Computed values

PET-MAD-S 1.6 (machine-learned potential) gives L12 Pt3Ga (lattice parameters set to Pt3Al values) a B0 of 225 GPa.
SevenNet-0 (machine-learned potential) gives Pt3Cu5 (No. 10) a B0 of 183 GPa.
GGA-PBE predicts that rock-salt LaSb (No. 225) has a B0 of 52 GPa. Experiment gives it a bulk modulus of 71.5 GPa (powder, high-pressure X-ray diffraction).
LDA gives PbSrHf2O6 (No. 225) a B0 of 191 GPa.